DFT results

## trigonal AuCrTe2 (space group P-3m1, no. 164), +1% biaxial strain in the (11-20) plane
PET-OMat-S (machine-learned potential) results
E_strained − E_unstrained: 1.029 meV/atom
average in-plane normal stress (+ tensile, − compressive): 0.697 GPa

## FeB-type MnB (space group Pnma, no. 62), -1% uniaxial strain along [100]
PBE results
volume per atom: 8 Å^3/atom
lab value: unstrained MnB (Pnma): volume = 8.58 Å³/atom (diffraction)

## cubic Fe8CN (space group Fm-3m, no. 225)
MACE-MPA-0 (machine-learned potential) results
formation enthalpy: 0.0 eV per atom

## orthorhombic ZrTe2 (space group Cmc2_1, no. 36)
PBE+D3(BJ) results
volume per atom: 29 Å^3/atom